Simulation summary

Task: estimate the LDA result for tetragonal HgCdSe₂ [P4̄m2] (biaxially strained by -4.5% in the (001) plane).
Answer: calculated energy band gap 0.00 eV

Q: What does PBEsol give for tetragonal WGe₂ [I4/mmm] ((100) biaxial strain, ε∥ = +1%, ε⊥ = 0)?
A: The lowest optical-branch frequency at the BZ center (negative for an imaginary mode) is 164.8 cm^-1.

Task: estimate the GFN1-xTB (tight binding) result for anatase TiO₂ [I4₁/amd] (uniaxial strain ∥ [001]: +1.2%).
Answer: E_strain 0.337 meV/atom and uniaxial stress σ (positive in tension) 0.909 GPa

Q: What does LDA give for tetragonal PbMg₂SbBr₃ [P4/mmm] (at a pressure of 2 GPa)?
A: The volume is 27.1 Å³ per atom.

Task: estimate the SevenNet-0 (machine-learned potential) result for Rb4AsF [R-3m].
Answer: enthalpy of formation -0.88 eV/atom

Q: What does PET-MAD-S 1.6 (machine-learned potential) give for B2 NiAl (biaxially strained by +1.5% in the (111) plane)?
A: The volume is 12.0 Å³ per atom.
When unstrained NiAl (Pm-3m) is measured, the volume is 11.96 Å³/atom (diffraction).

Q: What does PBEsol give for Cr3B4 [Immm]?
A: The volume is 7.8 Å³ per atom.
In experiments on it, the volume is 8.20 Å³/atom (diffraction).

Task: estimate the PBE result for Hg3Cd3STe5 [Pmmm] (at 1.5 GPa).
Answer: electronic DOS in a window of about ±0.4 eV centered on the Fermi energy 0.369 states/eV per atom

Task: estimate the PBEsol result for hexagonal MoN [P6₃/mmc].
Answer: cell length a 2.832 Å, lattice constant c 11.30 Å, density 9.306 g cm⁻³, average nearest-neighbor distance ⟨dNN⟩ 2.146 Å, shortest center-to-vertex distance in the N coordination polyhedron 2.131 Å and distance from N to its farthest first-shell neighbor 2.190 Å
Experimentally, MoN (hexagonal) has a density of 9.18 g/cm³ (theoretical (full) density).

Q: What does CHGNet 0.3.0 (machine-learned potential) give for tetragonal HfCdAs₂O₈ [I4̄m2] (biaxially strained by -2.4% in the (001) plane)?
A: The volume is 12.2 Å³ per atom.

Q: What does r2SCAN give for tetragonal W₃Ta₃N₄ [P4mm] (+1% strain along [110], no Poisson relaxation)?
A: The average nearest-neighbor distance ⟨dNN⟩ is 2.187 Å, the shortest center-to-vertex distance in the N coordination polyhedron is 2.171 Å and the distance from N to its farthest first-shell neighbor is 2.294 Å.

Q: What does PBEsol give for cubic Sc₃BSn [Pm3̄m] (uniaxial strain ∥ [111]: +2%) (remark: without LO-TO splitting)?
A: The highest Γ-point phonon frequency is 483 cm^-1.

Task: estimate the PBEsol result for trigonal ZnHgSe₂ [P3m1].
Answer: volume 25.6 Å³ per atom

Q: What does PET-MAD-S 1.6 (machine-learned potential) give for Cd5Se4Te [I-4m2]?
A: The single-crystal elastic constant C44 is 22.00 GPa, the Poisson's ratio νH in the Hill approximation is 0.346, the vL (polycrystal) is 3.447 km s⁻¹, the polycrystalline shear wave velocity is 1.673 km s⁻¹ and the θD from the mean sound velocity is 180.0 K.

Task: estimate the PBEsol result for Co3NiSi8 [C2/m] (-1% biaxial strain in the (001) plane).
Answer: electronic DOS in a window of about ±0.4 eV centered on the Fermi energy 0.261 states/eV per atom, E_strain 2.255 meV/atom and average in-plane stress (tensile positive) -2.748 GPa

Task: estimate the PBE result for rhombohedral In₂CuCoLi₄ [R3m].
Answer: magnetic moment 0.07 μ_B/atom